Calculated properties

## Mg2 S1 Se1 (P4/mmm, no. 123)
PET-MAD-S 1.6 (machine-learned potential) results
average volume per atom: 19 Å^3/atom

## As3 Ga4 In1 P2 (Imm2, no. 44), biaxially strained by -3% in the (001) plane
DFT-PBEsol results
average volume per atom: 22 Å^3/atom

## Ca1 Co2 La1 Si4 (Amm2, no. 38)
N12 results
average volume per atom: 16 Å^3/atom

## C1 Te2 (Pbcn, no. 60)
PET-OMAD-S+D3(BJ) (machine-learned potential) results
average volume per atom: 25 Å^3/atom

## Mo1 O12 W3 (Pmmm, no. 47), biaxially strained by +1.6% in the (010) plane
vdW-DF results
average volume per atom: 15 Å^3/atom

## B2 Mn6 Si1 (Immm, no. 71)
MACE-MPA-0 (machine-learned potential) results
average volume per atom: 10 Å^3/atom

## Al2 C2 Cr3 Hf1 (P3m1, no. 156)
DFT-PBEsol results
average volume per atom: 12 Å^3/atom

## Cd6 Mg1 S7 (R3m, no. 160)
DFT-r2SCAN results
average volume per atom: 25 Å^3/atom

## Au1 Br4 Cs1 Rb1 (Pmmm, no. 47)
DFT-r2SCAN results
average volume per atom: 41 Å^3/atom

## Ge1 Si3 Sn6 (R3m, no. 160), biaxially strained by +3% in the (0001) plane
DFT-r2SCAN results
average volume per atom: 30 Å^3/atom

## In1 Te1 (C2/m, no. 12)
rev-vdW-DF2 results
average volume per atom: 35 Å^3/atom
expt.: In1 Te1 (Fm-3m): volume 29.22 Å³/atom (diffraction)

## Ag7 In1 (Fmmm, no. 69)
DFT-r2SCAN results
average volume per atom: 18 Å^3/atom